formula	space group	case	method	remark	result	measured
Mo2GaC	-	(10-10)-oriented film, about 8 Å thick, with Al for the outermost Ga	DFT-PBEsol	-	density of states within about 0.2 eV of the Fermi level 0.798 states/eV per atom	-
Ta4InC2As	P-6m2	neutral vacant In site, 32-atom cell, from the pure elements	MACE-MPA-0 (machine-learned potential)	-	defect formation energy 1.82 eV	-
Ta3NbS8	R3m	-	DFT (LDA)	doubtful: it includes the strain energy of another functional's geometry	energy of mixing from TaS2 and NbS2 in the R3m structure -0.367 meV/atom	-
MgHg3SeTe3	Cm	-	DFT-HSE06	-	calculated band gap 0.40 eV	-
Chevrel-phase SrMo6Se8	-	Ti substituting for Mo, 1 in 12	DFT-PBEsol	-	substitution energy -0.93 eV	-
Fe2SnF6	C2/m	-	DFT-r2SCAN	-	largest spin moment on one atom 3.627 μB	-
Au3In4Sb2	P3m1	neutral native In interstitial, 36-atom cell	WC	-	density of states within about 0.4 eV of the Fermi level 0.345 states/eV per atom	-
Mg2Hf2Ti	I4/mmm	-	HSEsol	-	density of states within about 0.4 eV of the Fermi level 0.539 states/eV per atom	-
TaRuCoPt	Pmmm	Rh substituting for Co, 1 in 8	WC	-	density of states within about 0.4 eV of the Fermi level 0.747 states/eV per atom	-
LaRuNAs(100)	P4/nmm	6.1 Å film	PET-OMat-S (machine-learned potential)	-	surface energy 1.28 J/m2	-
MgScNi	P4/mmm	-	SevenNet-0 (machine-learned potential)	doubtful: it relaxed to a cell whose proportions differ from the given one's by over 8%	volume 17.9 Å³/atom	-
Zr5NbB4C	C2/m	-	DFT-r2SCAN	-	density 6.078 g/cm³; mean distance to the nearest neighbour 2.331 Å; lattice constant a 10.76 Å; lattice constant b 4.804 Å; lattice constant c 6.735 Å; β of the conventional cell 108.4 °	-
Sc4Zn3Si	R-3m	-	DFT-PBEsol	-	energy of formation -0.49 eV/atom	-
Ga5P3As2	Imm2	-	DFT-HSE06	-	calculated widest gap near the Fermi level 2.045 eV; calculated gap between filled and empty levels 2.045 eV	GaAs0.4P0.6 (alloy, F-43m): band gap 2.1 eV (300 K)
In3AlP3Sb	Cm	-	DFT-HSE06	-	calculated widest gap near the Fermi level 1.073 eV; calculated gap between filled and empty levels 1.073 eV	-
PbBiO2Cl	Cmcm	(110) surface, 15.3 Å film	OFR2	doubtful: it includes the strain energy of another functional's geometry	surface energy 0.45 J/m2	-